Computed values

Task: estimate the DFT-r2SCAN result for Hf3Co3SnSb2 (Imm2).
Answer: bulk modulus B0 146 GPa

Task: estimate the DFT-r2SCAN result for Mn3GeAs4 (I-42m).
Answer: bulk modulus B0 62 GPa

Task: estimate the DFT-r2SCAN result for CuBe6 (R-3).
Answer: bulk modulus B0 135 GPa

Q: What does r2SCAN+U give for Zn3MoO6 (R3)?
A: The bulk modulus B0 is 102 GPa.

Task: estimate the DFT-PBEsol result for HfTaC2 (R-3m).
Answer: bulk modulus B0 298 GPa

Task: estimate the r2SCAN+rVV10 result for LaSbTe (Pnma).
Answer: bulk modulus B0 57 GPa

Q: What does DFT-r2SCAN give for Re6CN (P-6m2)?
A: The bulk modulus B0 is 408 GPa.

Task: estimate the r2SCAN+U result for WBO4 (Amm2).
Answer: bulk modulus B0 189 GPa

Q: What does DFT-r2SCAN give for Ta13Nb2 (P42/mnm)?
A: The bulk modulus B0 is 200 GPa.

Task: estimate the DFT-r2SCAN result for CuAuSiTe3 (Cc).
Answer: bulk modulus B0 57 GPa

Q: What does DFT-r2SCAN give for LiMgGa (Pnma)?
A: The bulk modulus B0 is 40 GPa.

Q: What does DFT-r2SCAN give for LiGaAl2GeAs4 (R3m)?
A: The bulk modulus B0 is 54 GPa.

Task: estimate the r2SCAN+rVV10 result for barium hexafluoroantimonate (P-1).
Answer: bulk modulus B0 28 GPa

Task: estimate the DFT-r2SCAN result for ZrTi (P-6m2).
Answer: bulk modulus B0 93 GPa
In experiments on ZrTi (alloy, P63/mmc), the bulk modulus is 93.4 GPa (298 K, ultrasonic sound velocities).

Task: estimate the DFT-r2SCAN result for W5O14 (Cmmm).
Answer: bulk modulus B0 217 GPa

Q: What does DFT-r2SCAN give for TiW2 (I4/mmm)?
A: The bulk modulus B0 is 224 GPa.